First-principles data

crystal & symmetry & system & functional & remark & result & measured \\
\hline
HfTi2GeO8 & Pmmm & - & r²SCAN-L & - & volume 10.8 Å³/atom & - \\
Rh7Pt & Fm-3m & - & DFT (LDA) & - & density of states within about 0.2 eV of the Fermi level 1.444 states/eV per atom & - \\
LuWO4 & P2/c & +2.4% biaxial strain parallel to (010) & DFT-PBEsol & - & volume 11.9 Å³/atom & - \\
CaCrMnP2 & I-4m2 & - & DFT-r2SCAN & doubtful: it relaxed to a cell whose proportions differ from the given one's by over 8% & magnetic moment 0.88 μB/atom & - \\
Ta2Pt3 & I4/mmm & - & DFT-r2SCAN & - & elastic constant C33 401.3 GPa; elastic constant C44 122.7 GPa; Poisson's ratio (Hill average) 0.324; longitudinal speed of sound in a polycrystal 4.459 km/s; transverse speed of sound in a polycrystal 2.276 km/s; elastic Debye temperature 301.4 K & - \\
ZnCdTe2 & Pmc21 & - & PET-OMAD-S (machine-learned potential) & - & formation energy -0.38 eV/atom & - \\
Se (selenium) & C2 & - & DFT-PBEsol & - & shear modulus (Hill average) 19.78 GPa; Young's modulus (Hill average) 48.39 GPa; highest zone-centre vibration of the computed cell 218.7 cm⁻¹; Poisson's ratio (Hill average) 0.223; longitudinal speed of sound in a polycrystal 3.190 km/s; transverse speed of sound in a polycrystal 1.905 km/s & Se (amorphous): Young's modulus 9.86 GPa (ultrasonic sound velocity), Poisson's ratio 0.33, longitudinal speed of sound 1.83 km/s, transverse speed of sound 0.96 km/s (290 K); Se (trigonal gray, P3121): shear modulus 6.6 GPa (polycrystal) \\
MoAl & P4/nmm & - & HSE12s+SOC & - & density of states within about 0.2 eV of the Fermi level 0.368 states/eV per atom; mean Fermi velocity 5.714 10⁵ m/s & - \\
TaMnRh2 & P4/mmm & - & DFT-r2SCAN & doubtful: it relaxed to a cell whose proportions differ from the given one's by over 8% & density of states within about 0.4 eV of the Fermi level 0.477 states/eV per atom; spin polarisation near the Fermi level -66.33 %; highest zone-centre vibration of the computed cell 249.1 cm⁻¹; largest spin moment on one atom 3.828 μB & - \\
Be3Cd2Zn2S7 & R3m & - & PET-OMAD-S (machine-learned potential) & - & volume 18.4 Å³/atom & - \\
SrLaAgAl & F-43m & - & DFT-PBEsol & - & lowest optical phonon at the zone centre (negative if imaginary) 68.43 cm⁻¹ & - \\
MgAgCl3 & R-3 & +4.5% biaxial strain parallel to (0001) & DFT (LDA) & - & volume 21.1 Å³/atom & - \\
HfTi3N4 & Pmm2 & - & rSCAN & doubtful: it includes the strain energy of another functional's geometry & formation energy -1.88 eV/atom & - \\
BaSr3Mg2Sb2As2 & Cm & - & DFT-HSE06 & - & hole mass (harmonic mean over directions) 0.430 m_e; shear modulus (Hill average) 23.01 GPa; Young's modulus (Hill average) 57.29 GPa; highest zone-centre vibration of the computed cell 255.1 cm⁻¹; energy of mixing from BaSr3Mg2Sb4 and BaSr3Mg2As4 in the Cm structure -3.720 meV/atom; Poisson's ratio (Hill average) 0.245 & - \\
GeAsSe & Pnna & - & DFT (LDA) & - & volume 23.9 Å³/atom & volume 24.94 Å³/atom (diffraction) \\
CaOsO4 & I41/a & - & DFT-HSE06 & - & lowest optical phonon at the zone centre (negative if imaginary) -51.09 cm⁻¹ & - \\
CoSnO2 & P63/mmc & - & HISS & - & calculated band gap 0.00 eV & - \\
Cu2SiO4 & I-42d & +1.6% biaxial strain parallel to (001) & MS-B86bl & doubtful: the run may have ended in a false, metastable or unconverged electronic or spin state & density of states within about 0.4 eV of the Fermi level 0.740 states/eV per atom; largest spin moment on one atom 0.003 μB & - \\
La3C2 & P-3m1 & - & DFT-HSE06 & - & density of states within about 0.2 eV of the Fermi level 0.314 states/eV per atom & - \\
ZrVS3Se & P3m1 & - & SCAN+rVV10 & - & density of states within about 0.2 eV of the Fermi level 0.206 states/eV per atom; spin polarisation near the Fermi level 86.65 %; largest spin moment on one atom 1.396 μB & - \\
In5Al2P4As3 & R3m & lattice fixed to that of Ga5Al2P4As3 & DFT-HSE06 & - & calculated band gap 1.36 eV & - \\
Rb4AuI3 & Cmmm & at p = 4 GPa & CAM-B3LYP & - & calculated smallest direct gap 6.729 eV & - \\
CaLa2TiO6 & R3 & - & DFT-r2SCAN & doubtful & volume 13.6 Å³/atom & - \\
ZrGeO4 (zirconium germanate) & I41/a & - & PET-MAD-S 1.6 (machine-learned potential) & without LO-TO splitting & highest zone-center phonon 785 cm-1 & highest zone-centre phonon 802 cm⁻¹ (powder, Raman spectroscopy) \\